Computed values

formula  symmetry  system  method  cell volume per atom [Å³/atom]  experiment
cubic ordered Cd₀.₁₂₅Zn₀.₈₇₅Se  F4̄3m  -  DFT-r2SCAN  23.5  -
alpha-Al₂O₃  -  no spin  DFT-r2SCAN  8.5  Al2O3 (R-3c): volume 8.47 Å³/atom (diffraction)
CaC2  I4/mmm  -  r2SCAN+rVV10  15.7  CaC2 (P-1): volume 16.32 Å³/atom (diffraction)
tetragonal Ga₂GeSe  I4̄2d  -  r2SCAN+rVV10  23.4  -
orthorhombic PbAl₂O₄  Ama2  -  DFT-r2SCAN  14.2  volume 14.14 Å³/atom (diffraction)
hexagonal CoZn₃  P6₃/mmc  -  DFT-r2SCAN  12.8  -
monoclinic Hf₆C₅  C2/m  -  DFT-r2SCAN  13.7  -
orthorhombic ZrFe₆Ga₆  Immm  -  DFT-r2SCAN  13.9  -
tetragonal CuAlTe₂  I4̄2d  -  DFT-r2SCAN  27.4  -
tetragonal ScV₂Ga₄  I4/mmm  -  DFT-r2SCAN  15.7  -
tetragonal Fe₄Si  I4/m  -  DFT-r2SCAN  11.6  -
cubic ordered GaSb₀.₂₅As₀.₇₅  P4̄3m  -  r2SCAN+rVV10  23.9  -
orthorhombic Nb₇B₆C₃  Cmmm  -  DFT-r2SCAN  10.6  volume 10.53 Å³/atom (diffraction)
TiCrC2  R-3m  -  DFT-r2SCAN  9.4  -
orthorhombic Ba₂Ga₃Ge  Fmmm  -  DFT-r2SCAN  28.3  -
Ti3AlC2  P63/mmc  -  DFT-r2SCAN  12.7  -
tetragonal CdGa₂SnAs₄  I4̄2m  -  DFT-r2SCAN  25.4  -
hexagonal Ca₂Cu₃Ga₆  P6̄2m  -  DFT-r2SCAN  18.1  -
delta-TaN  Fm3̄m  -  DFT-r2SCAN  10.6  TaN (P6/mmm): volume 11.28 Å³/atom (diffraction)
orthorhombic ZrGe  Pnma  -  DFT-r2SCAN  18.8  -
ReO3-type ScF₃  -  -  DFT-r2SCAN  16.4  volume 16.15 Å³/atom (300 K, diffraction)
orthorhombic SrHfO₃  Pnma  -  DFT-r2SCAN  13.7  -
hexagonal ErScIn  P6₃/mmc  -  DFT-r2SCAN  25.0  -
melilite-type Ba₂MgGe₂O₇  -  -  DFT-r2SCAN  16.3  -
rock-salt YN  Fm3̄m  -  DFT-r2SCAN  14.7  volume 14.50 Å³/atom (diffraction)
rhombohedral La₂Rh  R3̄m  -  DFT-r2SCAN  32.2  -
MgNi4Ga3  Im-3m  -  DFT-r2SCAN  12.2  -
tetragonal ordered CdGe₀.₅Si₀.₅As₂  I4̄  -  r2SCAN+rVV10  24.3  -
trigonal HgNi₂Se₃  P3̄m1  -  DFT-r2SCAN  19.1  -
smithsonite (ZnCO₃)  R3̄c  -  r2SCAN+rVV10  9.2  volume 9.39 Å³/atom (diffraction)
trigonal La₂AlGe₆  P3̄m1  no spin  DFT-r2SCAN  21.3  -
tetragonal ZrTi₂Sb  P4₂/mmc  no spin  DFT-r2SCAN  19.2  -